First-principles data

| Crystal | Symmetry | System | experiment | Method | Computed Eg (direct) [eV] |
|---|---|---|---|---|---|
| rhombohedral PbFe2TiO6 (lead iron titanium oxide) | R3 | - | - | DFT (PBEsol) | 0.753 |
| orthorhombic Pb2ZrTiO6 (lead zirconium titanium oxide) | Imm2 | - | - | HSE06 hybrid DFT | 4.292 |
| tetragonal Zr2HfO6 (zirconium hafnium oxide) | I4/mmm | at 1.5 GPa | - | DFT (PBEsol) | 3.641 |
| 3C-AlN | - | +1% biaxial strain in the (111) plane | AlN (F-43m): smallest direct gap = 5.93 eV (film, spectroscopic ellipsometry) | HSE06 hybrid DFT | 5.484 |
| tetragonal Pb3ZrSn2O9 (lead zirconium tin oxide) | P4mm | on the lattice of Pb3ZrTi2O9 | - | HSE06 hybrid DFT | 3.993 |
| monoclinic SnSi2O6 | C2 | - | - | GW (G0W0@PBE) | 6.370 |
| orthorhombic GeSiO4 | Cmmm | +0.8% biaxial strain in the (001) plane | - | PBE+SOC | 2.976 |
| trigonal InGa3Se3S | P3m1 | -1.6% biaxial strain in the (0001) plane | - | HSE06@PBE | 1.796 |
| 8H-SiC | - | started as P63mc | SiC (cubic, F-43m): smallest direct gap = 6.0 eV (300 K) | r2SCAN meta-GGA | 3.287 |
| wurtzite MgTe | - | - | band gap = 3.49 eV (β, wurtzite, direct) | HSE03 | 3.089 |
| Ag2Se | Pn-3m | - | Ag2Se (P212121): band gap = 0.2 eV (polycrystal) | GW (G0W0@PBE) | 2.686 |
| rhombohedral Pb5S3Te2 | R-3m | -0.8% biaxial strain in the (0001) plane | - | DFT (PBE) | 0.598 |
| 8H-ZnS | P63mc | - | band gap = 3.83 eV (8H) | HSE06@PBE | 3.153 |
| cubic BaTiO3 | - | - | band gap = 3.41 eV (thermal gap from high-temperature equilibrium conductivity (above 600 C), conductivity minimum vs PO2) | vdW-DF-cx | 1.919 |
| LaN3O6 | R3m | -2.4% biaxial strain in the (0001) plane | - | DFT (PBE) | 2.322 |
| tetragonal Hf2TiSiO8 | I-4m2 | -1.2% uniaxial strain along [110] | - | AM05 | 3.757 |